Calculated properties

lutetium fluoride (P-3m1, #164), under uniaxial strain of -1.2% in the [0001] direction by GW (G0W0@PBE) (remark: doubtful) => calculated band gap 7.2 eV
WTa (R-3m, #166) by EAM (force field) => volume 18 Å³ per atom
matlockite-type SrFBr (P4/nmm) by DFT (PBE) => lowest optical phonon at the zone centre (negative if imaginary) 84.26 cm⁻¹, mean electronic relative permittivity 3.169, long-wavelength refractive index (mean over directions) 1.780, birefringence (extraordinary less ordinary index) -0.042 [expt.: refractive index 1.728 (powder, at 589 nm, in the basal plane, grain immersion in white light)]
Zn2GeSiN4 (P2_1, #4), biaxial ε∥ = +0.5%, (001) plane by DFT-LDA => volume 11 Å³ per atom
CuPt-ordered Ga2PAs, under uniaxial strain of +1.5% in the [11-20] direction by r2SCAN+D3(BJ) => calculated smallest direct gap 1.391 eV [expt.: GaP0.5As0.5 (alloy, F-43m): smallest direct gap 2.04 eV (polycrystal, 1e+17 carriers per cm³, 300 K, electroreflectance)]
MoZr3C4 (C2/m, #12) by DFT (PBE) => volume 12 Å³ per atom
Hf2As2S (P-3m1, #164) by DFT (PBE) (remark: doubtful: the gap is so narrow that the bands may be inverted) => hole mass (harmonic mean over directions) 0.263 m_e
Zr3HfN4 (R-3m, #166) by PET-OMat-S (machine-learned potential) (remark: without LO-TO splitting) => highest zone-center phonon frequency 511 cm⁻¹
Nb3AlC2 (P63/mmc) by revPBE => volume 14 Å³ per atom
AlGa2P2As (P3m1, #156) by DFT (r2SCAN) => lowest optical phonon at the zone centre (negative if imaginary) 69.26 cm⁻¹, mean electronic relative permittivity 9.143, long-wavelength refractive index (mean over directions) 3.024
ZnHgSe2 (P3m1, #156) by mBJ => calculated smallest direct gap 0.919 eV
AlGa2ScN4 (Pm, #6) by PET-OMAD-S (machine-learned potential) => bulk modulus 172 GPa